{"compound": "ordered Zn₂Sn₀.₅Si₀.₅O₄", "space_group": "I-4, #82", "method": "PBE", "remark": "doubtful: it includes the strain energy of another functional's geometry", "formation energy from the elements [eV atom⁻¹]": -1.60}
{"compound": "scandium gallium oxide ScGaO₃", "space_group": "P6₃/mmc, #194", "method": "LAK", "conduction-band effective mass [mₑ]": 0.40}
{"compound": "Ba₄SbNbS₈", "space_group": "C2/m, #12", "method": "PBE", "cell parameter a [angstrom]": 16.59, "lattice constant b [angstrom]": 4.963, "c [angstrom]": 10.04, "crystal density [g/cc]": 4.302, "angle β between the conventional lattice vectors a and c [deg]": 107.8}
{"compound": "Y6ScInN8", "space_group": "C2/m", "system": "+0.75% uniaxial strain along [001]", "method": "PBE", "cell parameter a [angstrom]": 22.27, "lattice constant b [angstrom]": 3.420, "c [angstrom]": 5.991, "crystal density [g/cc]": 5.891, "avg. NN distance rNN [angstrom]": 2.394, "distance from yttrium to the closest atom in its first coordination shell [angstrom]": 2.372}
{"compound": "CdGeSb₂Te₅", "space_group": "P3m1, #156", "system": "under biaxial strain of -0.75% in the (0001) plane", "method": "HSE06", "remark": "doubtful: the step to a band edge, which was taken from another method's bands, may not hold here", "calculated VBM–CBM gap [eV]": 0.31}
{"compound": "manganese iron silver germanide MnFeAgGe", "space_group": "F-43m, #216", "method": "AM05", "volume per atom [Å^3/atom]": 13.6}
{"compound": "ordered AlP₀.₅As₀.₅", "space_group": "Cm, #8", "system": "under biaxial strain of +0.8% in the (001) plane", "method": "HSE06@PBE", "calculated Eg^dir [eV]": 2.486}
{"compound": "ordered Sn₀.₀₆₂₅Ge₀.₀₆₂₅Si₀.₈₇₅", "space_group": "P-4m2, #115", "method": "GFN1-xTB (tight binding)", "C44 [GPa]": 50.98, "VRH Poisson's ratio": 0.284, "hardness (Vickers, empirical estimate) [GPa]": 6.247, "polycrystalline longitudinal elastic wave velocity vl [km s⁻¹]": 7.151, "isotropic aggregate VS [km s⁻¹]": 3.927, "θD^el [K]": 460.9}
{"compound": "CsCl-type AuMg", "method": "PBEsol", "density of states within about 0.2 eV of the Fermi energy [states/eV per atom]": 0.281, "Hill shear modulus [GPa]": 32.50, "VRH-averaged elastic modulus E [GPa]": 87.38, "C11 [GPa]": 111.1, "C12 [GPa]": 84.79, "C44 [GPa]": 58.62}
{"compound": "Al₂NP", "space_group": "R3m, #160", "system": "under biaxial strain of -2.4% in the (0001) plane", "method": "PBEsol", "volume per atom [Å^3/atom]": 14.4}
{"compound": "sodium lithium chromium oxide NaLiCrO₃", "space_group": "P1, #1", "method": "PBE+U", "maximum spin magnetic moment on a single atom [μ_B]": 2.140}
{"compound": "tantalum sulfide TaS₂", "system": "two-dimensional crystal, ε_biax = +2% in plane", "method": "PBEsol", "lowest optical-branch frequency at the BZ center (negative for an imaginary mode) [cm^-1]": 216.5}
{"compound": "Sn", "space_group": "Ia-3", "method": "PBEsol+D3(BJ)", "remark": "doubtful: it includes the strain energy of another functional's geometry", "E − E(diamond structure) [meV per atom]": 32.05}
{"compound": "ordered In₀.₆₂₅Al₀.₃₇₅N", "space_group": "C2/m, #12", "method": "PET-OMat-S (machine-learned potential)", "formation energy from the elements [eV atom⁻¹]": -0.17}
{"compound": "L12 Pt₃Mn", "method": "PBEsol", "crystal density [g/cc]": 18.32, "avg. NN distance rNN [angstrom]": 2.738, "cell parameter a [angstrom]": 3.872, "mean distance between the platinum site and the 12 closest atoms [angstrom]": 2.738, "observed": "a = 3.9 Å (cP4)"}
{"compound": "ordered MoS₁.₅Te₀.₅", "space_group": "Imm2, #44", "method": "PBE+D3(BJ)", "formation energy from the elements [eV atom⁻¹]": -0.79}
{"compound": "TiTaCSi", "space_group": "R3m, #160", "method": "revPBE", "remark": "doubtful: it includes the strain energy of another functional's geometry", "formation energy from the elements [eV atom⁻¹]": -0.59}
{"compound": "vanadium titanium silicide VTiSi₂", "space_group": "Cmmm, #65", "system": "+3% uniaxial deformation along [001]", "method": "PBEsol", "density of states within about 0.2 eV of the Fermi energy [states/eV per atom]": 0.648, "⟨vF⟩ [10⁵ m/s]": 3.240, "uniaxial stress σ (positive in tension) [GPa]": 4.360}
{"compound": "tin oxide SnO₂", "space_group": "Pbcn, #60", "system": "keeping the PbO₂ lattice", "method": "r2SCAN", "B0 [GPa]": 89, "observed": "unstrained SnO2 (Pbcn): bulk modulus = 208 GPa (powder, X-ray diffraction in a diamond anvil cell)"}
{"compound": "Ge3Si3N8", "space_group": "P-6", "system": "-1% uniaxial strain along [0001]", "method": "PBEsol", "⟨ε⊥⟩ [%]": 0.198}
{"compound": "W₃Cr₃Ga₂ intermetallic", "space_group": "Pmm2, #25", "method": "PBEsol", "density of states within about 0.2 eV of the Fermi energy [states/eV per atom]": 0.632}
{"compound": "IrTe2", "space_group": "Pnnm", "method": "PBEsol", "remark": "without LO-TO splitting", "ω_max(Γ) [cm^-1]": 196}
{"compound": "tantalum vanadium oxide TaVO₅", "space_group": "P2₁/m, #11", "system": "under biaxial strain of +3% in the (010) plane", "method": "PBEsol", "direction-averaged hole mass mh (harmonic mean) [mₑ]": 2.675, "E_strain [meV per atom]": 16.59, "direction-averaged in-plane stress σip (positive for tension) [GPa]": 6.534}
{"compound": "lanthanum scandium oxide LaScO₃", "space_group": "P3m1, #156", "method": "r2SCAN", "volume per atom [Å^3/atom]": 13.9, "observed": "LaScO3 (Pnma): volume = 13.31 Å³/atom (diffraction)"}
{"compound": "barium cadmium arsenide Ba₃Cd₂As₄", "space_group": "C2/m, #12", "system": "-1.2% uniaxial deformation along [010]", "method": "PBE", "volume per atom [Å^3/atom]": 30.6, "observed": "unstrained Ba3Cd2As4 (C2/m): volume = 29.56 Å³/atom (296 K, diffraction)"}
{"compound": "Ba₂Ti₂Fe₂As₄O", "space_group": "I4/mmm, #139", "system": "under biaxial strain of +3.6% in the (001) plane", "method": "rSCAN", "remark": "doubtful", "density of states within about 0.4 eV of the Fermi energy [states/eV per atom]": 0.664}
{"compound": "alpha-HFeO₂", "system": "under biaxial strain of +1.5% in the (001) plane", "method": "PBE", "remark": "not the ground state", "volume per atom [Å^3/atom]": 8.9, "observed": "unstrained HFeO2 (Pnma): volume = 8.55 Å³/atom (298 K, diffraction)"}
{"compound": "TiSiO₄", "space_group": "Cmmm, #65", "method": "PBEsol", "isotropic aggregate VS [km s⁻¹]": 5.934, "θD^el [K]": 939.7}
{"compound": "Rb₂AgSbO₄", "space_group": "P2₁/m, #11", "system": "keeping the Rb₂AgAsO₄ lattice", "method": "HSE06@PBE", "calculated VBM–CBM gap [eV]": 2.36}
{"compound": "gallium phosphide GaP", "space_group": "P-6m2, #187", "method": "rev-vdW-DF2", "C33 [GPa]": 17.08, "C44 [GPa]": 7.37, "VRH Poisson's ratio": 0.269, "observed": "GaP (F-43m): Poisson's ratio = 0.31 (single crystal)"}
{"compound": "FeCoNi₂ intermetallic", "space_group": "Pmm2, #25", "system": "-1% uniaxial deformation along [001]", "method": "LDA", "volume per atom [Å^3/atom]": 10.1}
{"compound": "chromium iron oxide Cr₃FeO₆", "space_group": "Cmc2₁, #36", "method": "r2SCAN", "maximum spin magnetic moment on a single atom [μ_B]": 3.980}